PET-OMAD-S (machine-learned potential) run on B2 TaW finished: E_f = -0.1 eV per atom
PBE+D3(BJ) run on BeBr2 (#72), -1.5% uniaxial strain parallel to [001] (remark: without LO-TO splitting) finished: highest phonon wavenumber at q = 0 (without LO–TO splitting) = 596 1/cm [experiment: unstrained BeBr2 (Ibam): highest zone-centre phonon 585 cm⁻¹ (powder, Raman spectroscopy)]
optB88-vdW run on CaAlSiH (#156) finished: volume per atom = 17 Å³/atom
PBEsol run on TiNb2TaC4 (P2/m), +3.6% uniaxial strain along [010] finished: DOS within ~0.2 eV of EF = 0.350 states/eV per atom, elastic strain energy = 20.45 meV atom⁻¹, tension-positive uniaxial stress = 16.23 GPa
PBE+U run on K2Fe2O3F2 (#12) finished: volume per atom = 18 Å³/atom
rev-vdW-DF2 run on Ge2Al2Te5 (#164), +2.4% biaxial strain in (0001), no Poisson relaxation finished: avg. NN distance rNN = 2.892 angstrom, d_min(Te–first shell) = 2.766 angstrom, longest Te–neighbour distance in the first coordination sphere = 3.054 angstrom
r2SCAN run on GeBi2Se2Te2 (#44), at p = 2 GPa finished: volume per atom = 30 Å³/atom
PBE run on Fe5Co2PdNi2 (#123), +0.75% uniaxial strain parallel to [001] finished: magnetic moment = 1.9 μB/atom
SevenNet-l3i5 (machine-learned potential) run on Ba2ZrNbO6 (#123) (remark: without LO-TO splitting) finished: highest phonon wavenumber at q = 0 (without LO–TO splitting) = 555 1/cm
PBEsol run on Li9P2N (#166), (10-10) biaxial strain, ε = +1.5% finished: static dielectric constant = 11
PET-OMat-S (machine-learned potential) run on cubic CoZrF6 (remark: not the ground state) finished: volume per atom = 17 Å³/atom [experiment: volume 15.93 Å³/atom (diffraction)]
PBEsol run on LuScTa2O8 (#3) (remark: doubtful: it includes the strain energy of another functional's geometry) finished: E_f = -3.2 eV per atom
LDA run on pyrite-type PtSb2 (Pa-3) finished: DOS within ~0.4 eV of EF = 0.191 states/eV per atom
PBE run on ordered Hf0.5Zr0.5GeO4 (#47), (001) biaxial strain, ε = +2% finished: volume per atom = 12 Å³/atom
GW (G0W0@PBE) run on h-BN (#194) finished: calculated energy gap = 5.2 eV [experiment: band gap 6.4 eV (hexagonal, approximate)]
PBE run on Sr2PdO3 (#71), +3.6% biaxial strain in (001), no Poisson relaxation finished: lowest optical phonon frequency at Γ (imaginary shown as negative) = -78.08 1/cm